Simulation summary

33R-SiC [R3m]
functional: DFT-LDA
volume per atom: 10 Å³ per atom
measured: SiC (P3m1): volume 10.34 Å³/atom (diffraction)

hexagonal NiTe
functional: SevenNet-l3i5 (machine-learned potential)
volume per atom: 18 Å³ per atom
measured: volume 18.15 Å³/atom (diffraction)

IrCuAl3 [P3m1]
functional: DFT (PBEsol)
volume per atom: 15 Å³ per atom

trigonal Zr5HfCN5 [P3m1], +3% strain applied along the [1-100] axis
functional: PET-OMat-S (machine-learned potential)
volume per atom: 12 Å³ per atom

tetragonal MgNiPCl [I-4m2]
functional: DFT (PBE)
volume per atom: 18 Å³ per atom

La2SSe2 [P-6m2], -2.4% biaxial strain in the (10-10) plane
functional: DFT (PBE)
volume per atom: 34 Å³ per atom

wurtzite LiBr [P63mc]
functional: DFT (PBEsol)
volume per atom: 25 Å³ per atom
measured: LiBr (Fm-3m): volume 20.81 Å³/atom (diffraction)

CuAu-ordered GaInSb2 [P-4m2]
functional: PET-OMAD-S (machine-learned potential)
volume per atom: 32 Å³ per atom

trigonal Mo2S3Se [P3m1]
functional: DFT-LDA
volume per atom: 17 Å³ per atom

trigonal MgCu2S2Se [P3m1]
functional: PET-OMAD-S (machine-learned potential)
volume per atom: 19 Å³ per atom

SnHgSeTe [R3m]
functional: DFT-LDA
volume per atom: 26 Å³ per atom

trigonal MoC [P3m1], (0001) plane strained biaxially by -1.5%
functional: PET-OMat-S (machine-learned potential)
volume per atom: 12 Å³ per atom